First-principles data

CdCr2VO6 [R3], R3 order with 38% unlike pairs
functional: PET-OMat-S (machine-learned potential)
mean atomic volume: 11.0 Å³ per atom

Na4TeO5 [I4], +1% biaxial strain in the (110) plane
functional: r2SCAN
mean atomic volume: 12.9 Å³ per atom
experimental value: unstrained Na4TeO5 (P-1): volume 11.88 Å³/atom (diffraction)

orthorhombic lanthanum monogermanide [Cmcm]
functional: PBEsol
mean atomic volume: 25.8 Å³ per atom
experimental value: volume 26.46 Å³/atom (diffraction)

trigonal CsLiGeF6 [P312]
functional: HSE06
mean atomic volume: 17.1 Å³ per atom

hexagonal TaW3Se8 [P-6m2], +2% axial strain in the [11-20] direction
functional: r2SCAN+D3(BJ)
mean atomic volume: 21.2 Å³ per atom

cubic Nb7Ni [Im-3m]
functional: HSE06
mean atomic volume: 16.9 Å³ per atom

trigonal LiYbCu2P2 [P-3m1]
functional: r2SCAN
mean atomic volume: 14.7 Å³ per atom

TiVRh [P2/c], +3% biaxial strain in the (001) plane
functional: PET-OMAD-S (machine-learned potential)
mean atomic volume: 14.4 Å³ per atom

tetragonal LaPtPb2Si [I4mm], -2.4% axial strain in the [110] direction
functional: r2SCAN
mean atomic volume: 24.6 Å³ per atom

orthorhombic Ti2CrSi6 [C222]
functional: r2SCAN
mean atomic volume: 13.2 Å³ per atom

monoclinic Sr2AuAsO6 [C2/m], ε_biax = +1.5% in the (010) plane
functional: r2SCAN
mean atomic volume: 13.5 Å³ per atom

monoclinic Mg4HgPbSe4Te2 [Cm], ε_biax = +3% in the (010) plane
functional: HSE06
mean atomic volume: 31.5 Å³ per atom

orthorhombic AuCu4NiSn2 [Amm2]
functional: SevenNet-0 (machine-learned potential)
mean atomic volume: 15.0 Å³ per atom

orthorhombic MnFe3PtNi3 [Imm2], ε_biax = -0.5% in the (001) plane
functional: PET-OMat-S (machine-learned potential)
mean atomic volume: 11.9 Å³ per atom

HfCo8 [I4/mmm], spins alternating (001) planes
functional: PBEsol
mean atomic volume: 10.9 Å³ per atom

trigonal Ru3AgCu2 [P3m1]
functional: MACE-MPA-0 (machine-learned potential)
mean atomic volume: 13.9 Å³ per atom

hexagonal La5ZnPb3 [P63/mcm], ε_biax = -0.8% in the (0001) plane
functional: r2SCAN+rVV10
mean atomic volume: 31.6 Å³ per atom

TaNb3As4Se4 [C2], at 10 GPa
functional: MACE-MPA-0 (machine-learned potential)
mean atomic volume: 17.6 Å³ per atom

monoclinic Co4NiPt4Cu [Cm], external pressure of 3 GPa
functional: MACE-MPA-0 (machine-learned potential)
mean atomic volume: 13.1 Å³ per atom

monoclinic C6H6S6 [P21/c], +0.8% axial strain in the [010] direction
functional: r2SCAN+D3(BJ)
mean atomic volume: 13.3 Å³ per atom
experimental value: unstrained C6H6S6 (P21/c): volume 13.81 Å³/atom (293 K, diffraction)

cubic BaMgYTaO6 [F-43m]
functional: HSE06
mean atomic volume: 12.6 Å³ per atom

orthorhombic MnRh5 [Cmmm]
functional: r2SCAN
mean atomic volume: 13.8 Å³ per atom

Ti6SiGe5 [C2]
functional: r2SCAN
mean atomic volume: 15.8 Å³ per atom

monoclinic LaYRh2In4 [C2/m], external pressure of 1.5 GPa
functional: r2SCAN
mean atomic volume: 22.1 Å³ per atom